Calculated properties

| compound | symmetry | case | functional | remark | result | observed |
|---|---|---|---|---|---|---|
| wurtzite AlP | P63mc | (10-10) surface, 13.4 Å film | DFT-PBE | - | electron affinity 4.0 eV | - |
| TiW2 | #69 | (100) surface, film 4.7 angstroms in thickness | PET-MAD-S 1.6 (machine-learned potential) | - | surface energy 3.5 J/m2 | - |
| Br4CrCu | #10 | sheet, number of layers: 1 | vdW-DF2 | - | net magnetic moment 0.5 μB/atom | - |
| C3Hf4N | #221 | - | CHGNet 0.3.0 (machine-learned potential) | - | shear modulus (Hill average) 88.97 GPa; Young's modulus (Hill average) 240.8 GPa; energy of mixing from HfC and HfN in the Fm-3m structure -55.20 meV/atom; Poisson's ratio (Hill average) 0.353; longitudinal speed of sound in a polycrystal 5.517 km/s; transverse speed of sound in a polycrystal 2.629 km/s | - |
| rutile osmium dioxide | - | - | MACE-MPA-0 (machine-learned potential) | - | formation energy -1.1 eV/atom | formation enthalpy = -295 kJ/mol, or -1.019 eV/atom (tetragonal, 298 K) |
| xenotime yttrium phosphate | #141 | - | DFT-PBEsol | - | mean electronic relative permittivity 3.349; long-wavelength refractive index (mean over directions) 1.830; birefringence (extraordinary less ordinary index) 0.111 | refractive index = 1.72, size of the birefringence = 0.096 (xenotime) |
| KLi2PS4 | #121 | (100) surface, film 16.3 angstroms in thickness | DFT-PBE | - | electron affinity 3.4 eV | - |
| MgGa2GeN4 | I-4 | Zn substituting for Ga (site 2 of 2), 1 in 10 | DFT (r2SCAN) | - | substitution energy 2.6 eV | - |
| C (carbon) | #148 | - | non-SCC DFTB+LJ (tight binding) | - | volume 6 Å³/atom | C (Fd-3m): volume = 5.67 Å³/atom (313 K, diffraction) |
| ordered Hf0.5Ti0.5Si2 | #22 | (110) surface, film 4.2 angstroms in thickness | DFT-PBE | - | work function 3.6 eV | - |
| ordered Sn0.125Si0.875 | #35 | - | MS2 | - | calculated widest gap near the Fermi level 0.567 eV; calculated gap between filled and empty levels 0.567 eV | - |
| TiN (titanium nitride) | - | neutral native nitrogen interstitial (N_i), calculated in a cell of 32 atoms | DFT-PBE | - | density of states within about 0.4 eV of the Fermi level 0.404 states/eV per atom | - |
| B1 zinc oxide | - | (110) surface, film 6.0 angstroms in thickness | DFT-PBEsol | - | electron affinity 5.2 eV | ZnO (P63mc): electron affinity = 4.5 eV |
| layered Li2MnO3 | #12 | - | WC | - | largest spin moment on one atom 2.602 μB | ordered moment = 2.345 μB (for Mn, 6 K, neutron powder diffraction) |
| ordered AgAl0.5In0.5 | #25 | - | PET-OMAD-S (machine-learned potential) | - | volume 18 Å³/atom | - |
| PdTe2 (palladium ditelluride) | #205 | - | PET-OMAD-S (machine-learned potential) | - | volume 24 Å³/atom | PdTe2 (P-3m1): volume = 23.90 Å³/atom (113 K, diffraction) |
| ordered Ga0.5Al0.5P | #156 | neutral phosphorus vacancy (V_P) (next to 3 Al and 1 Ga), calculated in a cell of 36 atoms | DFT-PBE | - | mean outward shift of the defect site's first shell of neighbours -0.166 Å; largest shift of a host atom 0.198 Å | - |
| ordered ZnTe0.25Se0.5S0.25 | #111 | - | DFT (r2SCAN) | - | volume 23 Å³/atom | - |
| ordered SnS1.5Se0.5 | #6 | - | PBE+D3(BJ) | doubtful | mean electron effective mass 0.35 m_e | - |
| Ti2CGe MAX phase | P63/mmc | Mo substituting for Ti, 1 in 16 | DFT-PBE | - | lattice constant a 3.083 Å; lattice constant c 13.00 Å; mean distance from the doped site to its 3 nearest neighbours 2.132 Å; change in volume per atom -0.444 % | - |
| Hf2TaNbV8 | R3m | - | PET-MAD-S 1.6 (machine-learned potential) | - | shear modulus (Hill average) 49.01 GPa; Young's modulus (Hill average) 130.7 GPa; highest zone-centre vibration of the computed cell 246.9 cm⁻¹; energy of mixing from HfTaV4 and HfNbV4 in the R-3m structure 0.532 meV/atom | - |
| YNbO4 (yttrium niobate) | #13 | (010) surface, film 10.8 angstroms in thickness | PBE0@PBE | - | ionization energy 8.6 eV | - |
| Ge3S2SeSn3Te3 | #8 | - | DFT-PBEsol | - | calculated band gap 0.2 eV | - |
| Sr2HfTiO6 | I4/m | (100) surface, 5.6 Å film | DFT-PBEsol | - | mean distance to the nearest neighbour 2.005 Å; distance between the film's outermost nuclei 4.746 Å; shortest distance between two atoms 1.765 Å | - |